Computed values

When Rh (Fm-3m) (at 15 GPa) is calculated with WC, the computed bandgap energy is 0.00 eV. As measured, Rh (Fm-3m) at ambient pressure has a band gap of 0 eV (a metal, no gap).
We ran PET-OMat-S (machine-learned potential) on 6H-ZnS (-1.6% isotropic strain within the (0001) plane) and found that its E_strained − E_unstrained is 4.906 meV atom⁻¹ and its avg. in-plane stress (+ = tension) is -2.447 GPa.
We ran GW (G₀W₀@PBE) on zinc-blende AlP (F-43m, cubic) and found that its computed minimum vertical band gap is 4.032 eV. In the lab, it shows a smallest direct gap of 3.6 eV (298 K).
We ran DFT-PBEsol on ordered Ga0.5Al0.5N (Pmn2_1, orthorhombic) (2 GPa) and found that its unit-cell parameter a is 3.136 Å, its unit-cell edge length b is 5.429 Å, its lattice parameter c is 5.075 Å, its density is 4.793 g/cm³, its mean nearest-neighbour (NN) spacing is 1.896 Å and its shortest N nearest-neighbour distance is 1.880 Å.
When ordered W0.75Mo0.25O3 (I4mm, tetragonal) (+0.8% [001] uniaxial strain) is calculated with DFT-PBEsol, the cell volume per atom is 14.0 Å³ per atom.
We ran DFT (LDA) on ZnSiN2 (R3m, rhombohedral) (-2.4% isotropic strain within the (0001) plane) and found that its cell volume per atom is 9.9 Å³ per atom.
When Al2InN3 (aluminum indium nitride) (P-3m1, trigonal) (under biaxial strain of +2% in the (0001) plane, other dimensions fixed) is calculated with PBEsol+D3, the orientationally averaged effective hole mass (harmonic average) is 0.796 m0.
When ordered Al1.5Ga0.5O3 (Cm, monoclinic) (-4.5% isotropic strain within the (010) plane) is calculated with DFT-r2SCAN, the minimum optical phonon frequency ω_min at the Γ point (imaginary modes negative) is 163.7 cm^-1.